DFT results

We ran DFT-PBEsol on Sn5Ge3Si4 (space group P3m1) (-4.5% uniaxial strain along [1-100]) and found that its volume per atom is 26 A^3/atom.
We ran MEAM (force field) on alpha-elemental magnesium (at 3 GPa) and found that its volume per atom is 22 A^3/atom. In the lab, Mg (P63/mmc) at ambient pressure shows a volume of 23.79 Å³/atom (diffraction).
When B4N3Sb (space group Amm2) is calculated with r2SCAN+rVV10, the volume per atom is 15 A^3/atom.
We ran rSCAN on Al2PAs (space group R3m) and found that its volume per atom is 22 A^3/atom.
When In2GaAlN4 (space group P3m1) is calculated with DFT-PBE, the volume per atom is 14 A^3/atom.
We ran rev-vdW-DF2 on gallium monoarsenide (-1% biaxial strain in the (001) plane) and found that its volume per atom is 23 A^3/atom. Measurements on unstrained GaAs (F-43m) find a volume of 22.59 Å³/atom (diffraction).
We ran DFT-PBE on Sr4PdPb (space group Pmn21) (-2.4% uniaxial strain along [010]) and found that its volume per atom is 37 A^3/atom.
We ran DFT (LDA) on FePdAs2Se2 (space group P21) (at 2.5 GPa) and found that its volume per atom is 16 A^3/atom.
When ScNiZn2 (space group Fm-3m) is calculated with PW91, the volume per atom is 15 A^3/atom.
When lanthanum stannate pyrochlore is calculated with PET-MAD-S 1.6+D3(BJ) (machine-learned potential), the volume per atom is 14 A^3/atom.
We ran PET-OMAD-S+D3(BJ) (machine-learned potential) on AlGaO3 (space group Cm) and found that its volume per atom is 10 A^3/atom.
When Ni4SiGe3 (space group Pm) (-1% uniaxial strain along [001]) is calculated with DFT-PBEsol, the volume per atom is 13 A^3/atom.
We ran rev-vdW-DF2 on LiC12 (space group P6/mmm) and found that its volume per atom is 9 A^3/atom.
We ran DFT (r2SCAN) on TiMoN2 (space group P-3m1) and found that its volume per atom is 10 A^3/atom.
When bismuth orthotantalate (space group Cmmm) (started as Cmmm) is calculated with MACE-MPA-0 (machine-learned potential), the volume per atom is 15 A^3/atom. In experiments on BiTaO4 (Pnna), the volume is 13.72 Å³/atom (diffraction).
We ran DFT-PBE on LiC (space group Immm) (-2.25% biaxial strain in the (100) plane) and found that its volume per atom is 11 A^3/atom. Experiment gives unstrained LiC (Immm) a volume of 11.99 Å³/atom (diffraction).
When cubic lanthanum titanium trioxide is calculated with DFT-PBE, the volume per atom is 12 A^3/atom. Experiment gives it a volume of 12.05 Å³/atom (diffraction).
We ran DFT-PBE on MgZn3S4 (space group P-43m) (-1% biaxial strain in the (111) plane) and found that its volume per atom is 21 A^3/atom.
When CdPTe3 (space group C2/m) is calculated with PBE+D3(BJ), the volume per atom is 30 A^3/atom.
When YSc2N3 (space group I4/mmm) (-0.75% biaxial strain in the (110) plane) is calculated with CHGNet 0.3.0 (machine-learned potential), the volume per atom is 13 A^3/atom.
We ran AM05 on T2-V5B2Si (-2% biaxial strain in the (001) plane) and found that its volume per atom is 11 A^3/atom. Experiment gives unstrained V5B2Si (I4/mcm) a volume of 11.38 Å³/atom (diffraction).
We ran DFT-PBEsol on ScGaAl2N4 (space group Pm) (+3% biaxial strain in the (010) plane) and found that its volume per atom is 12 A^3/atom.
We ran DFT (r2SCAN) on MgHg4S5 (space group I-4) (+1.5% uniaxial strain along [110]) and found that its volume per atom is 25 A^3/atom.
When MnCoPdFe (space group P4mm) is calculated with DFT-PBE, the volume per atom is 13 A^3/atom.
When Sn3Si (space group P3m1) is calculated with PET-MAD-S 1.6 (machine-learned potential), the volume per atom is 31 A^3/atom.
We ran PET-MAD-S 1.6 (machine-learned potential) on GeSi3C3Sn (space group Pm) and found that its volume per atom is 15 A^3/atom.
When Hf4SnGeSi2O16 (space group P-4m2) (+0.75% biaxial strain in the (001) plane) is calculated with PET-OMat-S+D3(BJ) (machine-learned potential), the volume per atom is 12 A^3/atom.
We ran DFT-PBEsol on ZrTiO4 (space group P4/mmm) and found that its volume per atom is 10 A^3/atom.
When WMo3N4 (space group Imm2) (-2.4% uniaxial strain along [001]) is calculated with DFT (LDA), the volume per atom is 10 A^3/atom.
When NbCu (space group P4/mmm) is calculated with DFT-PBEsol, the volume per atom is 15 A^3/atom.
We ran DFT-PBEsol on IrNiSi4 (space group R-3m) (at 2.5 GPa) and found that its volume per atom is 14 A^3/atom.
When wurtzite aluminum monophosphide is calculated with DFT (r2SCAN), the volume per atom is 20 A^3/atom.